{"formula": "Ta2NbCN2", "sg": "Pm", "case": "(100)-plane biaxial strain: +3%", "xc": "DFT-PBE", "length of lattice vector a [Å]": 5.180, "b [Å]": 3.023, "cell parameter along the c axis [Å]": 5.459, "crystal density [g/cm^3]": 11.18, "mean NN distance [Å]": 2.110, "shortest center-to-vertex distance in the N coordination polyhedron [Å]": 2.039}
{"formula": "Ru5Ni2Pt", "sg": "Pm", "case": "at 6 GPa", "xc": "DFT-PBEsol", "length of lattice vector a [Å]": 4.564, "b [Å]": 4.196, "cell parameter along the c axis [Å]": 5.278, "crystal density [g/cm^3]": 13.44, "mean NN distance [Å]": 2.560}
{"formula": "CuGaW2O8", "sg": "P2", "case": "uniaxial strain ∥ [001]: -1.2%", "xc": "DFT-r2SCAN", "length of lattice vector a [Å]": 4.628, "b [Å]": 5.674, "cell parameter along the c axis [Å]": 4.866, "crystal density [g/cm^3]": 8.173, "mean NN distance [Å]": 1.875, "shortest center-to-vertex distance in the Cu coordination polyhedron [Å]": 2.048}
{"formula": "Au4InBi", "sg": "R3", "case": "(0001)-plane biaxial strain: -3%", "xc": "DFT-PBEsol", "length of lattice vector a [Å]": 5.394, "cell parameter along the c axis [Å]": 14.16, "crystal density [g/cm^3]": 15.52, "mean NN distance [Å]": 2.840, "shortest center-to-vertex distance in the Au coordination polyhedron [Å]": 2.776, "maximum first-shell Au–neighbour separation r_max [Å]": 3.591}
{"formula": "CuPt-ordered InGaP2", "sg": "R3m", "xc": "DFT-PBE", "length of lattice vector a [Å]": 4.053, "cell parameter along the c axis [Å]": 19.93, "crystal density [g/cm^3]": 4.331, "mean NN distance [Å]": 2.434, "shortest center-to-vertex distance in the Ga coordination polyhedron [Å]": 2.378, "maximum first-shell Ga–neighbour separation r_max [Å]": 2.454}
{"formula": "Au2HgSn", "sg": "P-6m2", "xc": "DFT (LDA)", "length of lattice vector a [Å]": 4.255, "cell parameter along the c axis [Å]": 16.61, "crystal density [g/cm^3]": 13.64, "mean NN distance [Å]": 2.786, "shortest center-to-vertex distance in the Hg coordination polyhedron [Å]": 2.808, "maximum first-shell Hg–neighbour separation r_max [Å]": 2.816}
{"formula": "Al8BC5", "sg": "R-3m", "case": "uniaxial strain ∥ [0001]: -0.8%", "xc": "DFT-PBEsol", "length of lattice vector a [Å]": 3.371, "cell parameter along the c axis [Å]": 50.15, "crystal density [g/cm^3]": 2.894, "mean NN distance [Å]": 1.980, "shortest center-to-vertex distance in the C coordination polyhedron [Å]": 1.915, "maximum first-shell C–neighbour separation r_max [Å]": 2.182}
{"formula": "LaFe4P12", "sg": "Im-3", "xc": "DFT-PBE", "length of lattice vector a [Å]": 7.822, "experiment": "a = 7.832 Å (powder)"}